GGA-PBEsol predicts that ordered Si0.5Ge0.5 in I-4m2 has a ΔEf of 0.22 eV/atom.
r2SCAN meta-GGA predicts that the cadmium indium aluminum oxide Cd3InAlO6 in R3m (remark: doubtful: it includes the strain energy of another functional's geometry) has a ΔEf of -1.77 eV/atom.
GGA-PBEsol predicts that the gallium aluminum nitride GaAl2N3 in P3m1 (+2% (11-20) biaxial strain, out-of-plane dimension fixed) has a lowest ω_opt(Γ) (< 0 if imaginary) of 145.4 cm-1, an average ε∞ of 5.113 and a static refractive index n(0) averaged over directions of 2.261. Experimentally, GaAl2N3 (alloy, P63mc) has a refractive index of 2.176 (film, in the basal plane, prism coupling at 632.8 nm).
GGA-PBE predicts that orthorhombic platinum silicide ((001)-plane biaxial strain: +2.4%) has a volume per atom of 15.8 Å³/atom. Experiment gives unstrained PtSi (Pnma) a volume of 14.95 Å³/atom (diffraction).
GGA-PBE gives the tin lead silicide SnPbSi6 in P-42m a volumetric mass density of 4.214 g/cm³, an average distance from each atom to its closest neighbor of 2.465 Å, a unit-cell edge length a of 5.768 Å, a c lattice constant of 5.856 Å and a ⟨dNN⟩ (Pb site, 4-fold coordination) of 2.635 Å.
GGA-PBE predicts that MnMoGe2 in P21 has a unit-cell edge length a of 4.928 Å, a unit-cell edge length b of 4.876 Å, a c lattice constant of 4.938 Å, a volumetric mass density of 8.290 g/cm³, an average distance from each atom to its closest neighbor of 2.490 Å and a conventional unit cell angle β of 90.69 deg.
DFT-LDA predicts that rhombohedral graphite (carbon) in R-3m has a lowest ω_opt(Γ) (< 0 if imaginary) of 880.1 cm-1.
GGA-PBE gives Ge4SSeTe2 in C2/m a unit-cell edge length a of 13.51 Å, a unit-cell edge length b of 4.094 Å, a c lattice constant of 7.089 Å, a volumetric mass density of 5.648 g/cm³, an average distance from each atom to its closest neighbor of 2.832 Å and a conventional unit cell angle β of 100.1 deg.
SevenNet-l3i5 (machine-learned potential) predicts that rock-salt SnSe in Fm-3m (+1.6% biaxial strain in the (001) plane, other dimensions held) has a total energy per atom referenced to zero strain of 5.321 meV per atom and an average in-plane stress (σxx + σyy)/2 (tensile > 0) of 1.832 GPa.
GW (G₀W₀@PBE) gives LiCl (lithium chloride) in P63mc a calculated min. direct gap of 8.922 eV. When LiCl (Fm-3m) is measured, the band gap is 9.33 eV.
GGA-PBE gives cubic cesium silver indium chloride (pressure: 0.5 GPa) (remark: doubtful) a static k value of 10.4.
PBE+D3(BJ) predicts that BiF5 in I4/m has a lowest ω_opt(Γ) (< 0 if imaginary) of 88.39 cm-1, an average ε∞ of 2.580, a static refractive index n(0) averaged over directions of 1.606 and a birefringence (ne − no) of 0.060.
MACE-MPA-0 (machine-learned potential) predicts that GaAlO3 in R3c has a volume per atom of 9.3 Å³/atom.
revPBE gives CsCl-type ruthenium aluminide (uniaxial strain ε = +1.6% along [001]) an electronic density of states near the Fermi level (within about 0.2 eV) of 0.840 states/eV per atom, a Fermi velocity averaged over the Fermi surface of 5.273 10⁵ m/s, a total energy per atom referenced to zero strain of 2.331 meV per atom and a σ_uniaxial (tensile > 0) of 3.313 GPa.
optB88-vdW predicts that the scandium yttrium aluminum oxide ScYAl2O6 in P4/mmm has a harmonic average of the effective mass of holes over crystal directions of 0.709 mₑ.
PBE+D3(BJ) predicts that CuI (copper(I) iodide) in P3m1 ((0001)-plane biaxial strain: -2%) has a harmonic average of the effective mass of holes over crystal directions of 0.610 mₑ, a total energy per atom referenced to zero strain of 5.641 meV per atom and an average in-plane stress (σxx + σyy)/2 (tensile > 0) of -1.786 GPa. Measurements on unstrained CuI (F-43m) find a hole mass of 1.4 m_e (from emission band temperature shift, exciton-electron collision emission).
GGA-PBEsol predicts that MnAs (manganese arsenide) in P63/mmc has an electronic density of states near the Fermi level (within about 0.2 eV) of 0.725 states/eV per atom, a spin polarization around the Fermi energy of -16.14 % and a maximum site-projected spin moment of 2.507 μB. In the lab, MnAs (P63/mmc) shows an ordered moment of 3.4 μB (NiAs type, for Mn).
AM05 gives the tungsten oxide W3O8 in Cmmm ((001)-plane biaxial strain: +1.5%) a total energy per atom referenced to zero strain of 11.65 meV per atom and an average in-plane stress (σxx + σyy)/2 (tensile > 0) of 10.24 GPa.
RPBE predicts that LaYO3 (lanthanum yttrium oxide) in P3m1 has a calculated min. direct gap of 4.539 eV.
GW (G₀W₀@PBE) gives SiO2 (silica) in P3121 ((0001)-plane biaxial strain: +3.6%) a calculated min. direct gap of 9.212 eV. In the lab, unstrained SiO2 (P42/mnm) shows an optical gap of 8.75 eV (single crystal, 290 K, optical absorption threshold).
PW91 predicts that Ga3AlAs4 in Cm has a calculated min. direct gap of 0.777 eV. As measured, Ga0.75Al0.25As (alloy, F-43m) has a band gap of 1.81 eV (film, 300 K, direct, reflectivity).
GGA-PBEsol predicts that BAs in Fmm2 has a calculated band-gap energy of 0.00 eV. As measured, BAs (zincblende, F-43m) has a band gap of 1.82 eV.
GGA-PBEsol gives SnGeO4 in P21/c (+0.8% biaxial strain in the (001) plane) (remark: without LO-TO splitting) a highest Γ-point phonon frequency of 682 cm-1.
r2SCAN+D3(BJ) predicts that ordered Ge0.5Si0.5O2 in P21 has an average electron effective mass of 0.55 mₑ.